Computed values

When TiFe5 in F-43m, no. 216 is calculated with r2SCAN, the volume is 12.7 Å³ per atom.
We ran r2SCAN+U on vanadium(IV) chloride in P21/c, no. 14 and found that its volume is 31.1 Å³ per atom.
When TlLaOSe in P-3m1, no. 164 is calculated with r2SCAN, the volume is 25.7 Å³ per atom.
We ran r2SCAN on SiO2 in P4122 and found that its volume is 14.4 Å³ per atom. When SiO2 (P3121) is measured, the volume is 12.56 Å³/atom (diffraction).
We ran r2SCAN+rVV10 on chalcopyrite silver gallium diselenide and found that its volume is 24.5 Å³ per atom. Experimentally, AgGaSe2 (I-42d) has a volume of 24.26 Å³/atom (diffraction).
When EuMg(SO4)2 in P-3, no. 147 is calculated with r2SCAN, the volume is 12.6 Å³ per atom.
We ran r2SCAN on Th2PuO6 in P-3m1, no. 164 and found that its volume is 14.2 Å³ per atom.
We ran r2SCAN on Lu3GaC in Pm-3m, no. 221 and found that its volume is 20.6 Å³ per atom.
We ran r2SCANh on lead(II) disulfate in C2, no. 5 and found that its volume is 16.1 Å³ per atom.
We ran r2SCAN on Pd2TeO6 in P312, no. 149 and found that its volume is 11.7 Å³ per atom.
When BaPd2Sb2 in P4/mmm, no. 123 is calculated with r2SCAN+rVV10, the volume is 25.4 Å³ per atom.
We ran r2SCAN+U on Li3MnNbO5 in P-1 and found that its volume is 9.8 Å³ per atom.
When Ca2Au4CdSn in Amm2, no. 38 is calculated with r2SCAN, the volume is 22.4 Å³ per atom.
When boron(III) chloride in P63/m, no. 176 is calculated with optB86b-vdW, the volume is 25.1 Å³ per atom. As measured, BCl3 (P63/m) has a volume of 26.21 Å³/atom (diffraction).
We ran r2SCAN+U on MgV3O4 in P4/mmm, no. 123 and found that its volume is 9.9 Å³ per atom.
We ran r2SCAN on Sr2GaSbO6 in R-3 and found that its volume is 12.2 Å³ per atom.